orthorhombic GeSe / rev-vdW-DF2 / lattice constant a: 11.12 Å / lattice constant b: 3.903 Å / lattice constant c: 4.356 Å / density: 5.325 g/cm³ / mean distance to the nearest neighbour: 2.577 Å / mean spacing of the layers: 5.561 Å [measured: a = 10.833, b = 3.836, c = 4.395 Å (orthorhombic alpha-GeSe, single crystal, 250.7 K, Pnma setting, single-crystal XRD, on the paper's own axes), density = 5.6 g/cm³]